First-principles data

2H-WSSe (P63mc), +1.5% shear strain between [1-100] and [11-20] | PET-MAD-S 1.6+D3(BJ) (machine-learned potential) (remark: without LO-TO splitting) | ω_max(Γ) 414 1/cm; vs measured: WSSe (Janus 2H-type monolayer, P3m1): highest zone-centre phonon 420 cm⁻¹ (monolayer, 298 K, Raman)
cubic FePtPd2 (Fm-3m, #225) | PET-OMat-S (machine-learned potential) | mean atomic volume 15.0 Å³ per atom
monoclinic CdMn2O3 (C2/m, #12), antiferromagnetic order between adjacent (010) planes | rSCAN | net magnetic moment μ 0.00 μB per atom
tetragonal W2N (I4_1/amd, #141) | PBE | mean atomic volume 12.1 Å³ per atom
cubic BaSrZr2O6 (Fm-3m, #225) | WC (remark: doubtful) | hole eff. mass (directional harmonic avg.) 1.199 m₀
tetragonal SrCaAl2O6 (P4/mmm, #123) | CHGNet 0.3.0 (machine-learned potential) | Hill-averaged shear modulus GH 49.91 GPa | Young's modulus (Voigt–Reuss–Hill average) 133.1 GPa | second-order elastic constant C11 201.9 GPa | second-order elastic constant C12 111.3 GPa | second-order elastic constant C13 87.65 GPa | second-order elastic constant C33 221.8 GPa
HgZn3S2Se2 (P3m1) | PBE | B0 56 GPa
spinel Mg2VO4, moments aligned ferromagnetically | revPBE (remark: doubtful) | DOS spin polarization near EF 100 %
BaAl2 (Fd-3m) | PBEsol | lowest zone-center optical phonon frequency (negative if imaginary) 96.28 1/cm
tetragonal La2ScInO6 (P4/mmm, #123) | PBEsol | mean atomic volume 13.6 Å³ per atom
tetragonal Pb2CuIn (P4/mmm, #123), keeping the Pt2CuIn lattice | PBEsol | density of states N(E) averaged over approximately EF ± 0.2 eV 0.300 states/eV per atom | Fermi-surface average of vF 12.30 10⁵ m/s | Hill-averaged shear modulus GH 55.78 GPa | Young's modulus (Voigt–Reuss–Hill average) 159.5 GPa | second-order elastic constant C11 424.7 GPa | second-order elastic constant C12 388.8 GPa
rhombohedral SnSiGe2 (R3m, #160) | PBE | mean atomic volume 25.8 Å³ per atom